DFT results

| Compound | Space group | Case | expt. | Theory | Remark | Result |
|---|---|---|---|---|---|---|
| hexagonal Cu₂NBr | P-6m2, no. 187 | - | - | AM05 | - | DOS within ~0.4 eV of EF 0.362 states/eV per atom |
| Nb3TiSi2Sn2 | P-6m2 | - | - | r2SCAN meta-GGA | - | DOS within ~0.4 eV of EF 0.504 states/eV per atom |
| orthorhombic Y₂Pt₁₀Al₃Ga | Amm2, no. 38 | - | - | r2SCAN meta-GGA | - | DOS within ~0.4 eV of EF 0.227 states/eV per atom |
| orthorhombic TaTiCo₁₀ | Pmmm, no. 47 | - | - | r2SCAN meta-GGA | doubtful | DOS within ~0.4 eV of EF 0.731 states/eV per atom; spin polarization around the Fermi energy -56.52 %; largest single-site spin moment (m_max) 1.781 μB |
| orthorhombic Ta₇W₅ | Cmmm, no. 65 | - | - | SOGGA11 | - | DOS within ~0.4 eV of EF 0.855 states/eV per atom |
| CuFeO2 | C2/m | -1.2% biaxial strain in the (001) plane | unstrained CuFeO2 (C2/m): ordered moment = 4.17 μB (for Fe, 4 K, neutron powder diffraction) | DFT (PBEsol) | - | DOS within ~0.4 eV of EF 0.719 states/eV per atom; largest single-site spin moment (m_max) 3.328 μB; mean in-plane normal stress in the tension-positive convention -1.346 GPa |
| tetragonal NiPtAuZn | P4/mmm, no. 123 | without spin polarization | - | r2SCAN meta-GGA | - | DOS within ~0.4 eV of EF 0.841 states/eV per atom; energy with respect to the ferromagnetically initialized state 35.92 meV per Ni atom |
| monoclinic MgWSe₄ | P2/c, no. 13 | - | - | v2-sregTM | - | DOS within ~0.4 eV of EF 0.258 states/eV per atom |